According to HSE06 hybrid DFT, Cd2NiC10N4O8H14Cl4 (No. 2) has a volume of 12.8 Å³ per atom.

According to r2SCAN meta-GGA, manganese tetraboride (MnB4) (No. 71) has a volume of 7.3 Å³ per atom. Measurements on MnB4 (C2/m) find a volume of 7.33 Å³/atom (diffraction).

According to DFT (PBEsol), NiCr2S4 (No. 12) has a volume of 14.5 Å³ per atom.

At the DFT (PBEsol) level, lithium nitride (Li3N) (No. 191) ((0001) biaxial strain, ε = -1.2%) shows a volume of 10.6 Å³ per atom. When unstrained Li3N (P6/mmm) is measured, the volume is 11.36 Å³/atom (diffraction).

According to EAM (force field), Fe9Mo3Co2 (No. 38) has a volume of 12.3 Å³ per atom.

At the DFT (PBEsol) level, Ag2Au2Sn (P3m1) shows a volume of 20.1 Å³ per atom.

At the GAM level, Pb2SeTe (P4/mmm) shows a volume of 35.7 Å³ per atom.

According to MACE-MPA-0 (machine-learned potential), Ir3WO8 (Immm) has a volume of 11.4 Å³ per atom.

According to PET-MAD-S 1.6 (machine-learned potential), RuNiCu (No. 44) (at 2.5 gigapascals) has a volume of 11.7 Å³ per atom.

According to HSE06 hybrid DFT, TiMoNi4Ag2 (No. 115) has a volume of 13.6 Å³ per atom.

According to HSE12s, Ti2Mo5 (No. 139) has a volume of 15.4 Å³ per atom.

At the DFT (PBEsol) level, CuMnO2 (P-1) (+2% biaxial strain in the (001) plane) shows a volume of 11.5 Å³ per atom. As measured, unstrained CuMnO2 (C2/m) has a volume of 11.38 Å³/atom (diffraction).

According to r2SCAN meta-GGA, WTa2Si2C5 (No. 160) has a volume of 12.4 Å³ per atom.

According to r²SCAN+SOC, Ti3SbO2 (P-3m1) (at 9 GPa) has a volume of 12.3 Å³ per atom.

At the r²SCAN+D3(BJ)-ATM level, C14H4S12 (P-1) (-1.2% biaxial strain in the (010) plane) shows a volume of 15.1 Å³ per atom. In experiments on unstrained C14H4S12 (P-1), the volume is 15.67 Å³/atom (292 K, diffraction).

At the DFT-LDA level, CrAu2 (No. 139) (uniaxial [001] strain of +1.2%) shows a volume of 15.7 Å³ per atom.

At the DFT (PBEsol) level, KLaSn2O6 (P4/mmm) (-1.2% uniaxial strain along [100]) shows a volume of 13.3 Å³ per atom.

According to PET-OMat-S (machine-learned potential), Rb2Cu2TiS4 (P42/mcm) (-0.5% biaxial strain in the (001) plane) has a volume of 23.4 Å³ per atom. As measured, unstrained Rb2Cu2TiS4 (P42/mcm) has a volume of 22.95 Å³/atom (153 K, diffraction).

At the PET-OMat-S (machine-learned potential) level, Nd2S2Te (No. 139) shows a volume of 29.7 Å³ per atom. Experimentally, Nd2S2Te (P-3m1) has a volume of 28.33 Å³/atom (diffraction).

At the PET-OMAD-S (machine-learned potential) level, Sc4LiAg3 (No. 123) shows a volume of 19.5 Å³ per atom.

At the r2SCAN meta-GGA level, Ti2Co4GaAl (No. 123) shows a volume of 12.3 Å³ per atom.

According to HSE06 hybrid DFT, Pb3P2Se6 (P-3) (-2% uniaxial strain along [1-100]) has a volume of 28.7 Å³ per atom.

At the PET-MAD-S 1.6+D3(BJ) (machine-learned potential) level, ordered In0.75Ga0.25Se (No. 160) ((0001) biaxial strain, ε = -1%) shows a volume of 27.6 Å³ per atom.

According to revTPSS, La5As4Bi (No. 139) (uniaxial [110] strain of -3%) has a volume of 29.8 Å³ per atom.

According to DFT (PBEsol), Sr3LaRuZnO8 (No. 38) has a volume of 13.6 Å³ per atom.

At the mBEEF level, rock-salt magnesium telluride (uniaxial [001] strain of +1%) shows a volume of 26.1 Å³ per atom. Experimentally, unstrained MgTe (P63mc) has a volume of 32.42 Å³/atom (diffraction).

At the CHGNet 0.3.0 (machine-learned potential) level, Ga3AlPAs3 (P3m1) (-1% biaxial strain in the (10-10) plane) shows a volume of 22.7 Å³ per atom.

At the rVV10 level, C2H3AuClN (No. 11) (at 1 gigapascals) shows a volume of 13.1 Å³ per atom.

According to r2SCAN meta-GGA, CdBiP (No. 5) has a volume of 28.1 Å³ per atom.

According to rev-vdW-DF2, PbMgSe2 (No. 59) has a volume of 29.0 Å³ per atom.

According to SevenNet-0 (machine-learned potential), In3Ga4Sb3As4 (No. 160) (at 4.5 gigapascals) has a volume of 26.6 Å³ per atom.

At the PET-OMat-S+D3(BJ) (machine-learned potential) level, magnesium scandium sulfide (MgSc2S4) (No. 166) shows a volume of 23.0 Å³ per atom. Experiment gives MgSc2S4 (Fd-3m) a volume of 21.43 Å³/atom (diffraction).